Calculated properties

Crystal	Space group	Case	Functional	Remark	Result	lab value
WC-type MoP	-	+2.4% (0001) biaxial strain, out-of-plane dimension fixed	PBEsol	-	N(E) within ~0.2 eV of EF 0.443 states/eV per atom; average Fermi velocity 5.638 10⁵ m/s; strain energy per atom 23.41 meV/atom; direction-averaged in-plane stress σip (positive for tension) 10.67 GPa	-
InN	F-43m, no. 216	(001) plane strained biaxially by -1.6%	PBE	-	lowest zone-center optical phonon frequency (negative if imaginary) 438.1 1/cm	-
O2V(R)	-	-	PBE	-	N(E) within ~0.2 eV of EF 0.515 states/eV per atom; spin polarization ratio near the Fermi energy 96.48 %; maximum site-projected spin moment 1.051 μB	-
Cd2GaNi3	P4/mmm, no. 123	-	MACE-MPA-0 (machine-learned potential)	-	isotropic shear modulus μ (Hill approximation) 39.93 GPa; Hill-averaged Young's modulus 107.2 GPa; elastic stiffness constant C11 140.1 GPa; elastic stiffness constant C12 95.06 GPa; elastic stiffness constant C13 104.3 GPa; elastic stiffness constant C33 138.0 GPa	-
η-AuSn4	Ccce, no. 68	-	r2SCAN	-	atomic volume 25.5 Å3/atom	AuSn4 (Aea2): volume 24.84 Å³/atom (diffraction)
CaCr4O8	R-3m	-	PBEsol	-	atomic volume 12.2 Å3/atom	-
Ga3InP4	Cm, no. 8	-	GFN1-xTB (tight binding)	-	atomic volume 23.2 Å3/atom	-
In2PSb	P3m1, no. 156	ordered P3m1 structure with 25% unlike-atom pairs	r2SCAN	-	unit-cell parameter a 4.395 Å; c-axis lattice parameter 14.50 Å; crystallographic density Dx 5.235 g/cc; mean distance to the closest neighbouring atom 2.653 Å	-
CoFe	Pmm2	-	MACE-MPA-0 (machine-learned potential)	-	atomic volume 11.6 Å3/atom	CoFe (Pm-3m): volume 11.66 Å³/atom (diffraction)
Cu3Mg2O5	Imm2, no. 44	-	PBE	-	net magnetic moment μ 0.30 μ_B/atom	-
Ag2AlCo2GaO6	Pmm2, no. 25	(001) plane strained biaxially by +2.4%	PBE	not the ground state	N(E) within ~0.4 eV of EF 0.442 states/eV per atom; spin polarization ratio near the Fermi energy -89.30 %; maximum site-projected spin moment 2.398 μB; strain energy per atom 7.013 meV/atom; direction-averaged in-plane stress σip (positive for tension) 3.499 GPa	-
TaPtAs2Br2	Pm	-	PBE+D3(BJ)	-	unit-cell parameter a 5.914 Å; unit-cell edge length b 3.260 Å; c-axis lattice parameter 7.461 Å; crystallographic density Dx 8.508 g/cc; mean distance to the closest neighbouring atom 2.581 Å; conventional unit cell angle β 111.5 deg	-
AlGaLu2O6	R3, no. 146	-	PBE	-	crystallographic density Dx 8.152 g/cc; mean distance to the closest neighbouring atom 1.984 Å; unit-cell parameter a 5.328 Å; c-axis lattice parameter 13.49 Å	-
C8Hf7Zr	C2/m, no. 12	at 5 GPa	PBEsol	-	N(E) within ~0.4 eV of EF 0.145 states/eV per atom	-
NZr	P6_3/mmc, no. 194	from an initial WZ structure	PBE	-	N(E) within ~0.4 eV of EF 0.417 states/eV per atom	-
Ge3Si4Sn	Pm, no. 6	(001) plane strained biaxially by +2%	PET-OMat-S (machine-learned potential)	-	strain energy per atom 8.412 meV/atom; direction-averaged in-plane stress σip (positive for tension) 2.806 GPa	-
Au3Hg2	C2/m, no. 12	-	PBEsol	-	average distance from the Hg site to its 12 nearest neighbors 2.973 Å	-
Co5NiTi2W2	P4/mmm, no. 123	-	PBEsol	doubtful: it includes the strain energy of another functional's geometry	formation energy from the elements -0.07 eV per atom	-
TiCo	Pm-3m	+1.5% biaxial strain in the (001) plane	MEAM (force field)	-	atomic volume 12.7 Å3/atom	-
hexagonal close-packed Ni	-	-	PBE	doubtful	net magnetic moment μ 0.59 μ_B/atom	Ni (fcc, Fm-3m): saturation moment per atom 0.6 μB
Fe2Ni	P-3m1	+1% biaxial strain in the (0001) plane	PBE	-	atomic volume 11.7 Å3/atom	-
HfNbTi2O8	Pmmm	-1% biaxial strain in the (001) plane	PBEsol	-	N(E) within ~0.4 eV of EF 0.370 states/eV per atom; strain energy per atom 4.213 meV/atom; direction-averaged in-plane stress σip (positive for tension) -5.830 GPa	-
Fe2MnNi9	P4/mmm, no. 123	-	PBE	-	N(E) within ~0.4 eV of EF 0.828 states/eV per atom; spin polarization ratio near the Fermi energy -37.94 %; maximum site-projected spin moment 3.234 μB	-
BiCoCuSn	P3m1, no. 156	-	PBEsol	-	crystallographic density Dx 10.21 g/cc; unit-cell parameter a 4.057 Å; c-axis lattice parameter 5.138 Å; average distance from the Bi site to its 6 nearest neighbors 2.692 Å	-